DFT results

crystal & space group & functional & V/N [Å^3/atom] & expt. \\
\hline
Sr$_4$Ag$_2$Cu$_2$BiAs$_3$ & Imm2, No. 44 & DFT-PBEsol & 24.5 & - \\
ScAlInTe$_4$ & Imma, No. 74 & DFT-PBEsol & 30.4 & - \\
Ta$_3$V$_3$RhNi & R3, No. 146 & PET-OMat-S (machine-learned potential) & 15.0 & - \\
wolframite-type magnesium molybdate & - & r²SCAN+rVV10 & 10.8 & MgMoO4 (C2/m): volume 13.23 Å³/atom (293 K, diffraction) \\
GaSi$_3$Sn$_4$Bi$_4$ & Cm, No. 8 & DFT-PBEsol & 24.5 & - \\
CdHg$_2$Zn$_2$S$_5$ & Cm, No. 8 & DFT-PBEsol & 22.6 & - \\
Ba$_2$SrSnO & P4/mmm, No. 123 & PBE0 & 30.8 & - \\
Sc2Ag2Al & Cmmm & DFT-PBEsol & 18.7 & - \\
SrBF$_5$ & Amm2, No. 38 & PET-MAD-S 1.6 (machine-learned potential) & 12.2 & - \\
NbRhPtCu & I-4m2, No. 119 & DFT-r2SCAN & 14.5 & - \\
Ni$_3$PtTiSi$_3$ & Cmm2, No. 35 & DFT-PBEsol & 12.4 & - \\
arsenopyrite-type rhodium diphosphide & - & DFT-r2SCAN & 15.1 & - \\
Cd$_6$SnO$_8$ & Fm-3m, No. 225 & DFT-PBEsol & 13.7 & - \\
ordered Bi$_2$Te$_{0.5}$Se$_{2.5}$ & Cm, No. 8 & SevenNet-0+D3(BJ) (machine-learned potential) & 29.3 & - \\
Sb2SeTe2 & P-1 & HSE06+D3 & 30.6 & Sb2SeTe2 (R-3m): volume 30.32 Å³/atom (302 K, diffraction) \\
FeCo$_3$B$_2$ & Fmm2, No. 42 & DFT-r2SCAN & 8.7 & - \\
PdAs2O6 & P-31m & MACE-MPA-0 (machine-learned potential) & 11.1 & - \\
TiAuCuIn & F-43m & DFT-PBEsol & 16.3 & - \\
Pd$_6$AgZn$_2$ & Fmmm, No. 69 & SOGGA & 14.2 & - \\
FeSc$_2$Ge$_2$ & Immm, No. 71 & DFT-PBEsol & 16.5 & - \\
Hf2WTiO8 & Cmm2 & PET-OMat-S (machine-learned potential) & 12.1 & - \\
SiSTe & P2$_1$/c, No. 14 & rev-vdW-DF2 & 28.7 & - \\
ordered Si$_{0.375}$Ge$_{0.625}$ & Cm, No. 8 & PET-OMat-S (machine-learned potential) & 22.4 & - \\
Hg$_2$ZnTe$_3$ & I-4m2, No. 119 & Stillinger-Weber (force field) & 31.8 & - \\